Computed values

When CuPbSeTe in Pmc2_1 (at the lattice parameters of SnPbSeTe) is calculated with optB88-vdW, the calculated band gap is 0.00 eV.
When CsLaTi2O6 in C2/m is calculated with LMBJ, the calculated band gap is 4.39 eV.
We ran PBEsol+DMFT on NbSi4C5 in I-4 and found that its calculated band gap is 0.00 eV.
When ZnO (-0.8% isotropic strain within the (11-20) plane) is calculated with LDA, the calculated band gap is 0.78 eV. In the lab, unstrained ZnO (P63mc) shows a band gap of 3.37 eV (powder, 10 K, photoluminescence).
When AgGaBr2I2 in P1 is calculated with PBEsol, the calculated band gap is 2.41 eV.
We ran PBEsol+D3(BJ) on MgCdSTe in P3m1 (under uniaxial strain of -0.5% in the [0001] direction) and found that its calculated band gap is 0.68 eV.
When Sr2AuP in R3m is calculated with PBE0, the calculated band gap is 1.53 eV.
When Tl2Ga2S3Te in P3m1 (at 1 GPa) is calculated with HSE06+D3(BJ), the calculated band gap is 0.41 eV.
We ran PBE0-1/3 on Sc2BiSbO8 in Cmmm and found that its calculated band gap is 3.56 eV.
We ran PBEsol on Ca5AsP7 in Cm and found that its calculated band gap is 0.93 eV.
When ScAgZn2 in F-43m is calculated with HISS, the calculated band gap is 0.00 eV.
When HfZr2Zn3 in P4/mmm is calculated with HISS, the calculated band gap is 0.00 eV.
When Cs3Ag2Cl2Br3 in I4/mmm (+2% uniaxial strain along [110]) is calculated with HSE06, the calculated band gap is 3.52 eV.
When SiTe in Cmc2_1 (-2% isotropic strain within the (010) plane) is calculated with HLE17, the calculated band gap is 0.64 eV. In experiments on unstrained SiTe (amorphous), the optical gap is 1.24 eV (mobility edge to mobility edge transition, pump-probe reflectivity).
We ran r2SCAN0 on MgAl2GeN4 in Pm and found that its calculated band gap is 4.73 eV.
We ran rev-vdW-DF2 on ZnGeSe2 in P3m1 and found that its calculated band gap is 1.03 eV.